{"formula": "RuRhGa2", "sg": "Fm-3m", "case": "(111) surface plane, Ga-terminated, with Ru beneath", "xc": "DFT-r2SCAN", "work function φ [eV]": 4.76}
{"formula": "SrMgF4", "sg": "Cmc21", "case": "Sm replacing Sr (Sm_Sr)", "xc": "DFT-HSE06", "remark": "further charges may be stable; 4f levels left out", "(+1/0) donor level above the valence band [eV]": 8.45, "donor ionization energy (+1/0) [eV]": 0.68}
{"formula": "SrP3", "sg": "C2/m", "case": "(001) surface plane, Sr-terminated, with 3 P beneath", "xc": "DFT-r2SCAN", "outward relaxation of surface Sr atoms relative to the slab center [Å]": -0.31}
{"formula": "MoO3", "sg": "Pna21", "case": "H interstitial (H_i), growth conditions giving the lowest defect formation energy", "xc": "r²SCAN with HSE06 band edges", "defect formation energy of the +1 charge state for E_F at the valence band edge [eV]": -2.16, "defect formation energy of the 0 charge state for E_F at the valence band edge [eV]": 0.90}
{"formula": "NaV3Br8", "sg": "R-3m", "xc": "r²SCAN+U+rVV10", "atomic volume [Å³/atom]": 26.3}
{"formula": "Ba2Y(CO3)2F3", "sg": "Pbcn", "case": "N replacing O (N_O), Wyckoff position 8d at (0.2, 0.12, 0.86)", "xc": "DFT-HSE06", "(+1/0) donor level above the valence band [eV]": 1.25, "donor ionization energy (+1/0) [eV]": 6.12, "acceptor ionization energy (0/-1) [eV]": 3.08, "(0/-1) acceptor level below the conduction band [eV]": 4.29}
{"formula": "V2O3", "sg": "Iba2", "case": "(011) surface plane, VO2-terminated, with V2O2 beneath, from the bulk band edges", "xc": "DFT-HSE06", "E_vac − E_CBM [eV]": 2.79}
{"formula": "CaCuP", "sg": "P63/mmc", "case": "(10-12) surface, ending in CuP over 2 Ca", "xc": "DFT-r2SCAN", "isotropic part of the surface stress tensor (positive for tension) [N/m]": 0.0}
{"formula": "BaTeSe3", "sg": "Pnma", "case": "(011) surface, ending in Se over Ba, from the bulk band edges", "xc": "r²SCAN+rVV10", "VBM depth below vacuum [eV]": 4.87}
{"formula": "m-ZrO2", "case": "Ge–La complex (Ge_Zr–La_Zr)", "xc": "PBE0", "association energy (energy released on pairing) for (Ge_Zr-La_Zr)^{0} from Ge_Zr^{0} + La_Zr^{0} [eV]": 0.98, "association energy (energy released on pairing) for (Ge_Zr-La_Zr)^{-1} from Ge_Zr^{0} + La_Zr^{-1} [eV]": 0.59, "association energy (energy released on pairing) for (Ge_Zr-La_Zr)^{-3} from Ge_Zr^{-2} + La_Zr^{-1} [eV]": -0.14}
{"formula": "Ta2Sb2S7", "sg": "Imm2", "case": "Cl replacing S (Cl_S), 4d position, fractional coordinates 0, 0.39, 0.58, optimal growth conditions for forming this defect", "xc": "r²SCAN+rVV10 with HSE06 band edges", "remark": "further charges may be stable", "midgap formation energy [eV]": 0.97}
{"formula": "SrZn2P2", "sg": "P-3m1", "case": "(10-12) surface plane, P-terminated, with Zn beneath, from the bulk band edges", "xc": "DFT-r2SCAN", "VBM depth below vacuum [eV]": 4.30, "experiment": "SrZn2P2 (P-3m1): ionisation energy = 5 eV (powder, photoelectron yield spectroscopy)"}
{"formula": "MgxZn1−xSiAs2 (x = 0.233)", "sg": "I-42d", "case": "random solid solution", "xc": "DFT-r2SCAN", "formation enthalpy [eV atom⁻¹]": -0.31}
{"formula": "ordered Mg0.125Zn0.875O", "sg": "P3m1", "case": "(11-20) surface plane, Zn4O4-terminated, with MgZn3O4 beneath, from the bulk band edges", "xc": "DFT-r2SCAN", "VBM depth below vacuum [eV]": 6.32}
{"formula": "AgInSeS", "sg": "I212121", "case": "(110) surface, ending in AgInSe2 over S, from the bulk band edges", "xc": "r²SCAN+rVV10", "VBM depth below vacuum [eV]": 5.75}
{"formula": "Pt2Si", "sg": "I4/mmm", "xc": "DFT-r2SCAN", "N(E_F) with SOC [per eV per atom]": 0.25, "SOC-corrected cohesive energy [eV atom⁻¹]": 5.71}
{"formula": "ordered In0.5Ga0.5N", "sg": "I-42d", "case": "missing N atom (V_N)", "xc": "DFT-HSE06", "remark": "further charges may be stable", "(+3/+2) triple donor level above the valence band [eV]": 0.28, "(+3/+2) triple donor level below the conduction band [eV]": 1.22, "(+2/+1) double donor level above the valence band [eV]": 0.29, "(+2/+1) double donor level below the conduction band [eV]": 1.20, "(+1/0) donor level above the valence band [eV]": 1.49, "donor ionization energy (+1/0) [eV]": 0.01}
{"formula": "BaC2", "sg": "C2/c", "case": "(31-1) surface plane, BaC2-terminated, with BaC2 beneath, from the bulk band edges", "xc": "DFT-HSE06", "E_vac − E_CBM [eV]": 2.00}
{"formula": "WSiO5", "sg": "C2/c", "case": "(110) surface plane, Si-terminated, with 2 O beneath", "xc": "DFT-r2SCAN", "E_surf [J/m2]": 0.98}
{"formula": "Sr(NO3)2", "sg": "Pa-3", "case": "Y replacing Sr (Y_Sr), at the chemical potentials of the host's decomposition phases", "xc": "r²SCAN with HSE06 band edges", "defect formation energy of the +1 charge state for E_F at the valence band edge [eV]": -0.30, "defect formation energy of the 0 charge state for E_F at the valence band edge [eV]": 3.92, "defect formation energy of the -1 charge state for E_F at the valence band edge [eV]": 8.76}
{"formula": "Ti3ICl7", "sg": "Cm", "xc": "r²SCAN+U+rVV10", "formation enthalpy [eV atom⁻¹]": -1.76}
{"formula": "rock-salt YAs", "case": "Mo in dilute solid solution", "xc": "DFT-r2SCAN", "remark": "it replaces Y", "solution energy referenced to the solute chemical potential at saturation [eV]": 1.56, "solute misfit volume [Å³ per solute atom]": -14.2, "magnetic moment m of the solute [μ_B]": 2.1}
{"formula": "orthorhombic SiS2", "case": "B replacing Si (B_Si)", "xc": "r²SCAN+rVV10 with HSE06 band edges", "remark": "further charges may be stable", "no-phonon line energy for electron trapping by the defect in charge state 0 [eV]": 2.57, "lattice reorganization energy λ (e⁻ capture, initial q = 0) [eV]": 0.17, "emission maximum assuming radiative electron capture by a center of charge 0 [eV]": 2.40, "300 K emission peak width (FWHM) for capture of a CBM electron by the 0 charge state [eV]": 0.22}
{"formula": "La3AgSiSe7", "sg": "P63", "case": "Se antisite on the Si site (Se_Si)", "xc": "DFT-HSE06", "(-1/-2) double acceptor level above the valence band [eV]": 1.59, "(-1/-2) double acceptor level below the conduction band [eV]": 0.77}